DFT results

LiAuI4 (space group P21/c), +0.5% biaxial strain in the (001) plane by PBE+D3(BJ) (remark: doubtful) => direction-averaged hole mass mh (harmonic mean) 1.003 m_0
rhombohedral lanthanum aluminate, biaxially strained by +2% in the (0001) plane, cell otherwise fixed by LDA (VWN) => theoretical smallest valence-to-conduction band gap at the same k-point 3.983 eV [measured: unstrained LaAlO3 (R-3c): band gap = 5.6 eV (single crystal, optical measurement)]